Simulation summary

compound, symmetry, system, functional, average volume per atom [Å3/atom], measured
EuNi9Si4, I4/mcm, -, PBE+U, 13, -
cubic gallium(III) nitride, -, +1% (001) biaxial strain, Stillinger-Weber (force field), 12, unstrained GaN (P63mc): volume = 11.52 Å³/atom (diffraction)
LaAl2Pb2, P-3m1, -, TPSS, 29, -
fcc aluminium, -, -, DFT (PBE), 16, volume = 16.60 Å³/atom (diffraction)
trigonal Ti₃CN₂, P3̄m1, +1.5% (0001) biaxial strain, r2SCAN meta-GGA, 10, -
rhombohedral Al₂PAs, R3m, -3% (0001) biaxial strain, DFT (PBE), 21, -
monoclinic Zn₃Mg₃SSe₅, Cm, +0.75% (001) biaxial strain, DFT-LDA, 24, -
monoclinic Ti₂ScYO₇, C2, "ε_[100] = +1%, uniaxial", DFT (PBEsol), 14, -
rhombohedral Ge₇Si₃, R3m, "ε_[0001] = +1.5%, uniaxial", PET-OMat-S (machine-learned potential), 23, -
trigonal GeSi₃O₈, P3, external pressure of 3 GPa, PET-OMAD-S+D3(BJ) (machine-learned potential), 15, -
monoclinic Sn₂Cu₃Ni₃, Pm, -3% (001) biaxial strain, DFT-LDA, 12, -
monoclinic TaBi₂SbO₈, Cm, -0.75% (010) biaxial strain, SevenNet-0 (machine-learned potential), 14, -
2H-CuInO2, P63/mmc, +2.4% biaxial strain in the (0001) plane, r2SCAN+D3(BJ), 14, unstrained CuInO2 (R-3m): volume = 13.60 Å³/atom (diffraction)
monoclinic NiCoGeSi, P2₁, -1% (001) biaxial strain, DFT (PBE), 12, -
tetragonal AuO₂ (gold dioxide), P4₂/mnm, -, MACE-MPA-0 (machine-learned potential), 12, -
orthorhombic CdHgSSe, Pmm2, -, DFT-LDA, 26, -